First-principles data

Q: What does HSE06 give for Ag2Sn3Se6 in C2/m?
A: The calculated electronic band gap Eg with SOC included is 0.00 eV.

Q: What does r2SCAN give for AgAu3InGa in P2_1/m?
A: The calculated electronic band gap Eg with SOC included is 0.00 eV.

Q: What does r2SCAN+rVV10 give for Sn3Bi in Fm-3m?
A: The calculated electronic band gap Eg with SOC included is 0.00 eV.

Task: estimate the HSE06 result for BiRhTe in Pmn2_1.
Answer: calculated electronic band gap Eg with SOC included 0.00 eV

Task: estimate the r2SCAN result for VRh8Pt2 in P-1.
Answer: calculated electronic band gap Eg with SOC included 0.00 eV

Q: What does r2SCAN give for RbPdTl in P21/m?
A: The calculated electronic band gap Eg with SOC included is 0.00 eV.

Task: estimate the HSE06 result for BaAgSn2S4 in Cmcm.
Answer: calculated electronic band gap Eg with SOC included 0.00 eV

When TaTe2 (C2/m) is measured, the band gap is 0 eV (metallic, no gap).
Task: estimate the HSE06 result for TaTe2 in Pnma.
Answer: calculated electronic band gap Eg with SOC included 0.00 eV

Q: What does r2SCAN give for Rb2TaTe3O12 in R-3m?
A: The calculated electronic band gap Eg with SOC included is 0.00 eV.

Q: What does r2SCAN give for BaRhIrGe2 in I-4m2?
A: The calculated electronic band gap Eg with SOC included is 0.00 eV.

Q: What does r2SCAN give for Zr4Ir7Si6 in Im-3m?
A: The calculated electronic band gap Eg with SOC included is 0.00 eV.

Task: estimate the r2SCAN result for W2Rh2Pt in C2/c.
Answer: calculated electronic band gap Eg with SOC included 0.00 eV